Simulation summary

cubic Fe in Fm-3m, ferromagnetic (001) planes stacked antiferromagnetically
functional: r²SCAN+rVV10
remark: doubtful
largest local magnetic moment (spin contribution): 2.355 Bohr magnetons
observed: Fe (fcc, Fm-3m): ordered moment = 0.7 μB (for Fe, metastable fcc phase)

K2SrNiN6O12 in Fm-3, at 4.5 GPa
functional: DFT-PBEsol
cell volume per atom: 11.6 Å³ per atom
observed: K2SrNiN6O12 (Fm-3) at ambient pressure: volume = 13.18 Å³/atom (diffraction)

rhombohedral Li2Si in R-3m, uniaxially strained by -1% along [0001]
functional: DFT-PBE
calculated band gap: 0.00 eV

AgGaAl in R-3m
functional: DFT-PBEsol
cell volume per atom: 18.5 Å³ per atom